First-principles data

compound  space group  case  expt.  method  remark  result
Mg4SnSiGe2O12  P1  -  -  PBE  doubtful  harmonic average of the effective mass of holes over crystal directions 4.213 m_e
TaW6  Fmmm  (010) surface, 4.5 Å film  -  PBEsol  -  E_vac − EF 4.7 eV
PtPdS₄  P2/m  atomically thin sheet, 1 monolayer  -  rev-vdW-DF2  -  E_f -0.3 eV atom⁻¹
Hf₂ZrTiSi₄  Pm  V_Si× (site 1 of 4), 32-site supercell  -  PBEsol  -  average outward displacement of the defect's nearest neighbors -0.019 Å; largest displacement of a host atom 0.121 Å
RbSO2F  P21/m  (001) surface, 20.4 Å film  -  PET-OMat-S (machine-learned potential)  -  surface energy γ 0.1 J m-2
HfSiC₂  R3m  V_C× (next to 3 Hf and 1 Si), supercell size: 28 atoms, reference: pure elements  -  PET-OMat-S (machine-learned potential)  -  formation energy 0.8 eV
Y2ScInN4  R-3m  neutral Sc vacancy, 32-atom cell  -  PBEsol  doubtful: the moment doesn't fit the electron count, so bands are partly filled on this k-mesh  total magnetization of the cell 1.827 μ_B; maximum spin magnetic moment on a single atom 0.214 μ_B
wurtzite ZnTe(10-10) slab  P6₃mc  7.4 Å thick film  ZnTe (P63mc): band gap = 2.3 eV (nanostructure, micro-photoluminescence of single nanowires at room temperature)  PBE0@PBE  -  computed band-gap energy 3.3 eV
Sn3ZnO4  Pmm2  sheet, 1 layer  -  LAK  doubtful  valence band maximum below the vacuum level 5.2 eV
Co₂PtCu  Pmmm  -  -  EAM (force field)  -  lowest zone-centre optic mode frequency (negative when imaginary) 87.37 cm^-1
Pb5SeTe4  I4/mmm  (110) surface, 12.8 Å film  -  r2SCAN+rVV10  doubtful: it includes the strain energy of another functional's geometry  surface energy γ 0.3 J m-2
Au₂AgSn  Cmcm  -  -  LDA (VWN)  -  computed band-gap energy 0.0 eV
CdI2-type SnSe₂  -  atomically thin sheet, 1 monolayer  bulk SnSe2 (P-3m1): band gap = 1.2 eV (300 K, optical absorption)  PBEsol+D3(BJ)  -  computed band-gap energy 0.8 eV
HfTiGe₂Te₈  Cm  -  -  HSE06  -  computed band-gap energy 0.7 eV
NbW₃TeS₃Se₄  -  atomically thin sheet  -  SevenNet-l3i5 (machine-learned potential)  -  mixing energy relative to isostructural NbW₃S₄Se₄ and NbW₃Te₄Se₄ sheets 9.205 meV/atom
beta-Ge3N4  P63/m  (0001) surface, 7.7 Å film  -  PBE0@PBE  -  electron affinity (EA) 4.5 eV
TiZrS₂Se₂  P-3m1  V_Se×, 24-site supercell  -  r2SCAN+rVV10  -  near-Fermi-level density of states (DOS, window half-width ≈ 0.4 eV) 0.486 states/eV per atom
CaNi₂Si₂(100) slab  I4/mmm  8.0 Å thick film  -  LDA  -  surface energy γ 1.7 J m-2
Ta₂NbN₃  Amm2  Cl_N (next to 2 Nb and 4 Ta), on 1 of 15 sublattice sites  -  r2SCAN  -  near-Fermi-level density of states (DOS, window half-width ≈ 0.4 eV) 0.189 states/eV per atom
InGaNAs(11-20) slab  P3m1  7.5 Å thick film  -  PBEsol  -  computed band-gap energy 0.6 eV
Ge₃Si₂  P1  Sb_Ge (site 2 of 6), on 1 of 18 sublattice sites  -  PBEsol  -  a-axis lattice constant 3.961 Å; length of lattice vector b 5.621 Å; c lattice constant 10.51 Å; average distance from the dopant site to its 4 nearest neighbors 2.613 Å; relative change in volume per atom 1.863 %
MgZnF₄  Cmmm  Mg_Zn×, supercell size: 24 atoms, reference: pure elements  -  r2SCAN  doubtful: it includes the strain energy of another functional's geometry  formation energy -3.9 eV
zinc blende TiC(110) slab  F-43m  10.0 Å thick film  -  PBE  -  electron affinity (EA) 3.3 eV
Sb₃GaSe₃STe₂  Cm  -  -  HSE06  -  computed band-gap energy 0.8 eV